First-principles data

| Formula | Space group | Method | Volume [Å³ per atom] | expt. |
|---|---|---|---|---|
| spinel NiRh2S4 | - | LDA | 15.6 | - |
| ordered Hf0.75Ti0.25O2 | I-42m | MACE-MPA-0 (machine-learned potential) | 11.1 | - |
| NbV3 | Fm-3m | PET-OMAD-S (machine-learned potential) | 14.1 | - |
| ordered Hf0.5Zr0.5SiO4 | I-4m2 | PBEsol | 10.8 | - |
| antimony(III) sulfide | R-3m | optB88-vdW | 25.2 | Sb2S3 (Pnma): volume = 24.22 Å³/atom (128 K, diffraction) |
| alpha-cristobalite-like carbon dioxide | P41212 | r2SCAN | 7.5 | CO2 (Pa-3): volume = 14.82 Å³/atom (150 K, diffraction) |
| As2MoNb | Imm2 | LDA | 16.1 | - |
| IrO4W | P-421m | PBEsol | 11.0 | - |
| WZ aluminium arsenide | - | PBEsol | 22.9 | AlAs (F-43m): volume = 22.67 Å³/atom (diffraction) |
| AlCo2Si2 | P-3m1 | PBEsol | 12.2 | - |
| CsAuBr3 perovskite | I4/mmm | SevenNet-l3i5 (machine-learned potential) | 36.6 | - |
| tetragonal lead titanium oxide | - | PBEsol | 12.6 | volume = 12.68 Å³/atom (298 K, diffraction) |
| ordered Hf0.5Ti0.5GeSi | F222 | r2SCAN | 15.9 | - |
| ordered Mg0.5Zn0.5H2O2 | P2/m | MACE-MPA-0+D3(BJ) (machine-learned potential) | 8.1 | - |
| ordered Cd0.5Zn0.5Te | R3m | MACE-MPA-0+D3(BJ) (machine-learned potential) | 31.8 | - |
| TiSn3Si4S16 | I-4m2 | PBE+D3(BJ) | 22.6 | - |
| GePd6Si2 | P-62m | PET-OMat-S (machine-learned potential) | 14.8 | - |
| Ga4SbAs3 | P-43m | PBEsol | 24.1 | - |
| cadmium(II) oxide | Fm-3m | PBEsol | 13.0 | volume = 12.94 Å³/atom (diffraction) |
| ordered HgSe0.25S0.75 | P-43m | PBEsol | 26.4 | - |
| germanium(IV) selenide | P-3m1 | optB88-vdW | 23.9 | - |
| ordered Al0.5Ga0.5P | P-4m2 | MS2 | 20.6 | - |
| InSSe3Zn3 | P4/mmm | PET-OMat-S (machine-learned potential) | 20.3 | - |
| Sn | P63/mmc | PBE | 36.7 | Sn (I41/amd): volume = 27.05 Å³/atom (diffraction) |
| HfTaN2 | P-6m2 | PET-OMAD-S (machine-learned potential) | 10.9 | - |
| GaInTe4Zn | C2 | r2SCAN | 32.5 | - |
| yttrium orthoniobate | F222 | SevenNet-l3i5 (machine-learned potential) | 15.3 | YNbO4 (C2/c): volume = 12.22 Å³/atom (diffraction) |
| AsCuPPd2 | Pmm2 | PET-OMAD-S (machine-learned potential) | 17.1 | - |
| ordered Mg0.5Cd0.5Te | P3m1 | PBE | 35.4 | - |
| Y3TiO6 | R3 | PBE | 13.5 | - |
| Cd2MgO6Zn3 | P1 | PBEsol | 13.2 | - |
| PbCl2-type barium diiodide | - | PBE | 44.3 | volume = 42.18 Å³/atom (diffraction) |